Calculated properties

* Yb₃Ag₄ (No. 148): r2SCAN V/N 23.3 A^3/atom
* tetragonal LiYO₂: r2SCAN+U crystallographic density D_x 4.16 g cm⁻³ [expt.: LiYO2 (phase not stated): density = 4.12 g/cm³]
* LaGeAsO₆ (No. 149): r2SCAN crystallographic density D_x 5.74 g cm⁻³, E_hull (compound itself excluded from the hull) 47 meV/atom, cohesive energy 5.38 eV/atom
* HoTa₄C₅ (No. 12): PBE ΔE_f -0.56 eV/atom
* Ba₃TiS₅ (No. 193): r2SCAN+rVV10 calculated bandgap energy 0.00 eV
* PO₂ (No. 8): r2SCAN+rVV10 K_0 50 GPa
* LiBO₂ (No. 122): diffusion Monte Carlo on cohesion (with LDA's fixed nodes) E_coh (DMC) 5.95 eV/atom
* AlCrSbO₆ (No. 149): r2SCAN+U highest magnetic moment on any atom 1.74 μB, μ_0M_s 0.00 T, energetic preference for ferromagnetism over the lowest-lying alternative ordering -4 meV per magnetic atom
* Rb2CrBr4 (Cmce): r2SCAN+rVV10 fit to orders, Monte Carlo T_C (energy-mapping method) 265 K
* zinc blende ZnTe: r2SCAN V/N 28.6 A^3/atom [expt.: volume = 28.22 Å³/atom (diffraction)]
* CoMnS₂ (No. 33): HSE06 calculated bandgap energy 2.33 eV
* columbite-type CaNb₂O₆: HSE06 V/N 12.6 A^3/atom [expt.: volume = 12.41 Å³/atom (diffraction)]